At the r2SCAN+SOC level, SnCdHgSe3 [P3m1] shows an orientationally averaged effective hole mass (harmonic average) of 0.536 m_0. According to PET-OMAD-S (machine-learned potential), Rb$_{2}$ClBr [P4/mmm, no. 123] has a volume of 31.6 Å3/atom. At the PBE level, GaAlNSb [P$\bar{6}$m2, no. 187] shows an E$_{form}$ of 0.70 eV/atom. According to SevenNet-0 (machine-learned potential), MgCd3S2Se2 [Amm2] (+2.4% biaxial strain in the (010) plane, other dimensions held) has an E$_{strained}$ − E$_{unstrained}$ of 10.14 meV atom⁻¹ and an avg. in-plane stress (+ = tension) of 2.376 GPa. At the PBE level, YAl$_{3}$O$_{6}$ [R3, no. 146] (+1.6% strain applied along the [0001] axis) shows a calculated band-gap energy of 5.19 eV. In experiments on unstrained AlSb (F-43m), the volume is 28.86 Å³/atom (diffraction). According to PBE+D3, AlSb [F-43m] (-1.5% biaxial strain in the (001) plane) has a volume of 29.3 Å3/atom. According to PET-OMat-S (machine-learned potential), Pb$_{2}$ZnS$_{2}$Se [P$\bar{3}$m1, no. 164] has an elastic stiffness c11 of 50.81 GPa, an elastic stiffness c12 of 68.35 GPa, an elastic stiffness c13 of 43.00 GPa, an elastic stiffness c33 of 92.96 GPa and an elastic stiffness c44 of 18.17 GPa. At the PET-MAD-S 1.6+D3(BJ) (machine-learned potential) level, CaPbHfTiO$_{6}$ [I$\bar{4}$, no. 82] ((110) biaxial strain, ε = +1%) shows a volume of 12.5 Å3/atom. According to revPBE, Hf$_{3}$ZrO$_{8}$ [P$\bar{1}$, no. 2] (remark: doubtful: it includes the strain energy of another functional's geometry) has an E$_{form}$ of -3.31 eV/atom. Experimentally, H2CdO2 (P-3m1) has a band gap of 4.45 eV (nanostructure, 40 nm, optical absorption). At the GW (G0W0@PBE) level, H$_{2}$CdO$_{2}$ [P$\bar{3}$m1, no. 164] ((0001) biaxial strain, ε = -0.5%) shows a calculated band-gap energy of 3.53 eV. According to GFN1-xTB (tight binding), Co$_{3}$PtSi$_{4}$ [R3, no. 146] has a lowest q = 0 optical phonon frequency ν$_{opt}$ (minus sign if imaginary) of 92.91 cm-1. Experimentally, unstrained NbC (NaCl type, Fm-3m) has a bulk modulus of 311 GPa. At the PBEsol level, NbC (niobium(IV) carbide) [Fm$\bar{3}$m, no. 225] (same cell size and shape as VC) shows a bulk elastic modulus of 758 GPa. According to PBEsol+SOC, Sn3Ge3Si4 [Imm2] has a volume of 25.0 Å3/atom. At the PBE+rVV10L level, Hf$_{4}$C$_{3}$Si [P6$_{3}$/mmc, no. 194] (remark: doubtful: it includes the strain energy of another functional's geometry) shows an E$_{form}$ of -0.96 eV/atom. At the r²SCAN level, YScIn$_{2}$N$_{4}$ [R$\bar{3}$m, no. 166] (-4.5% [11$\bar{2}$0] uniaxial strain, lateral dimensions fixed) shows a mean nearest-neighbour distance of 2.272 angstrom, a smallest first-neighbour distance of indium of 2.290 angstrom and a longest In–neighbour distance in the first coordination sphere of 2.360 angstrom. At the r²SCAN level, ZrMn$_{4}$Al$_{8}$ [I4/mmm, no. 139] (at a pressure of 8 GPa) shows a D(E) averaged from about 0.4 eV below to about 0.4 eV above E$_{F}$ of 0.491 states/eV per atom. According to rVV10, a freestanding sheet of PbGeSe$_{2}$Te (same cell size and shape as PbSnSe$_{2}$Te) (remark: doubtful) has a workfunction of 5.84 eV. According to SevenNet-0 (machine-learned potential), Zr2VCN2 [P-3m1] has a lowest q = 0 optical phonon frequency ν$_{opt}$ (minus sign if imaginary) of 61.67 cm-1. According to PBEsol, Cd6ZnS7 [Cm] has an E$_{form}$ of -0.64 eV/atom. At the PET-OMat-S (machine-learned potential) level, chalcopyrite MgSnAs$_{2}$ shows an E$_{form}$ of -0.30 eV/atom. At the PBE level, Cr2AlVSe6 [R3, rhombohedral] (in the unit cell of Cr2AlNbSe6) (remark: doubtful) shows a D(E) averaged from about 0.2 eV below to about 0.2 eV above E$_{F}$ of 0.135 states/eV per atom and a DOS spin polarization near E$_{F}$ of 93.81 %. At the LDA level, Cs$_{2}$Au$_{2}$I$_{3}$Cl$_{3}$ [Fmm2, no. 42] shows a CBM effective mass of 0.39 m_0. At the PET-OMat-S (machine-learned potential) level, Ca$_{2}$BiBr [P$\bar{6}$m2, no. 187] shows a bulk elastic modulus of 23 GPa. At the PBEsol level, Cu2InGaO4 [P-3m1] (+2.4% uniaxial strain along [1-100], other dimensions held) shows a CBM effective mass of 0.46 m_0.